Simulation summary

* PtSbS in #198: PET-MAD-S 1.6 (machine-learned potential) volume 20.5 Å³ per atom
* Au5Ag3Zr4 in #107: MACE-MPA-0 (machine-learned potential) volume 19.3 Å³ per atom
* HfSn2SiO8 in Immm: r2SCAN volume 11.1 Å³ per atom
* Pt4B in #166: PBEsol volume 13.9 Å³ per atom
* ScCs2Cl5 in #123: r2SCAN volume 35.5 Å³ per atom
* GaSbO4 in #12: r2SCAN volume 12.4 Å³ per atom
* Pb4SnS2Te3 in #107, (001)-plane biaxial strain: +0.8%: HSE06 volume 31.8 Å³ per atom
* MoAs2 in #36, (001)-plane biaxial strain: +2%: r2SCAN volume 17.5 Å³ per atom; vs experiment: unstrained MoAs2 (C2): volume 16.77 Å³/atom (diffraction)
* SiCl4 in I-43m: LDA volume 29.0 Å³ per atom
* Au3Nb2 in #139: r2SCAN-L volume 17.7 Å³ per atom
* CO2 in #136, external pressure of 1 GPa: LDA volume 11.4 Å³ per atom; vs experiment: CO2 (Pa-3) at ambient pressure: volume 14.82 Å³/atom (150 K, diffraction)
* Al2CuCo2IrMn2 in #115, ordered P-4m2 structure with 67% unlike-atom pairs: SevenNet-0 (machine-learned potential) volume 12.6 Å³ per atom
* RhNaS2 in #164: HSE06 volume 17.7 Å³ per atom
* CF3I in #64: r2SCAN+D3(BJ) volume 20.5 Å³ per atom
* chalcopyrite CuBSe2 in I-42d, +1% biaxial strain in the (100) plane: PET-OMat-S (machine-learned potential) volume 17.4 Å³ per atom
* Cu2SnS2Se in Cmc21: LDA volume 20.3 Å³ per atom